CuInSn2P4 (I-4, No. 82) by PBEsol (remark: without LO-TO splitting) → highest zone-center phonon frequency 346 cm-1
ZnVCrO4 (Imma) by PBEsol → density of states within about 0.4 eV of the Fermi level 0.310 states/eV per atom, spin polarisation near the Fermi level -95.19 %, largest spin moment on one atom 2.636 μB
cubic trilithium bismuthide by PET-OMat-S (machine-learned potential) → bulk modulus 27 GPa
CdHg5S6 (C2, No. 5) by PBE → hole mass (harmonic mean over directions) 1.630 m_e
In2GaAlN4 (C2, No. 5) by r2SCAN → volume 13.0 Å³/atom
Zn8S2Se3Te3 (Pm, No. 6), -4.5% equibiaxial strain in (001), other strain components zero by GLLB-SC → hole mass (harmonic mean over directions) 0.300 m_e
Li2TaNbO6 (Amm2, No. 38) by PBE (remark: doubtful) → mean electron effective mass 2.73 m_e
SnGe2O6 (C2, No. 5), +2.4% (001) biaxial strain by HSE06@PBE → calculated smallest direct gap 4.581 eV
SnWO5 (Pm, No. 6), +0.75% (001) biaxial strain by HSE06@PBE → calculated band gap 2.08 eV
CoPtGeSi (Pmn21) by r2SCAN → volume 14.0 Å³/atom
W2Mo2SSe7 (Pm), +4.5% biaxial strain in the (001) plane by PBE+D3(BJ) → volume 20.9 Å³/atom
Pb2SSe (P4/mmm), +2.4% biaxial strain in the (110) plane by LDA → volume 27.4 Å³/atom
LaTiO2S (P4/mmm, No. 123) by PBEsol → density of states within about 0.2 eV of the Fermi level 0.390 states/eV per atom
Mg2SSe (Pmn2_1, No. 31) by PBE → lowest optical phonon at the zone centre (negative if imaginary) 66.85 cm⁻¹
CuI2 (copper diiodide) (P4/mmm, No. 123) by PBE+D3(BJ) → volume 37.4 Å³/atom
NiCu3 (R-3m, No. 166) by PBE → density of states within about 0.2 eV of the Fermi level 0.535 states/eV per atom, mean Fermi velocity 5.299 10⁵ m/s
CaMnBi2 (P4/nmm, No. 129), -2% (110) biaxial strain by PET-OMat-S (machine-learned potential) → energy relative to the unstrained cell 5.095 meV/atom, mean in-plane stress, positive in tension -1.484 GPa
Co3PdPt3 (R3, No. 146) by revPBE → density of states within about 0.2 eV of the Fermi level 1.051 states/eV per atom, spin polarisation near the Fermi level -65.40 %, largest spin moment on one atom 1.962 μB
MAX-phase Nb2CGe by PBEsol → lowest optical phonon at the zone centre (negative if imaginary) 101.9 cm⁻¹
Ti9Co4NiGe8 (Immm, No. 71) by PBE → lattice constant a 3.675 Å, lattice constant b 8.846 Å, lattice constant c 20.04 Å
cubic perovskite lanthanum titanium trioxide, under 4 GPa pressure by LDA → volume 11.5 Å³/atom; vs expt.: LaTiO3 (Pm-3m) at ambient pressure: volume = 12.05 Å³/atom (diffraction)
Ag5PS4Cl2 (Amm2, No. 38) by r2SCAN → lowest optical phonon at the zone centre (negative if imaginary) 21.52 cm⁻¹, mean electronic relative permittivity 5.710, long-wavelength refractive index (mean over directions) 2.389
Heusler Co2MnSi, sheared by +4.5% between the [110] and [001] axes by PBE → calculated band gap 0.00 eV; vs expt.: unstrained Co2MnSi (full-Heusler, Fm-3m): band gap = 0 eV (metallic, no gap)
MoTaW2N4 (P2/m, No. 10), under 2.5 GPa pressure by r2SCAN → lattice constant a 5.104 Å, lattice constant b 3.421 Å, lattice constant c 5.123 Å, density 14.21 g/cm³, mean distance to the nearest neighbour 2.135 Å, mean distance from the Mo site to its 6 nearest neighbours 2.204 Å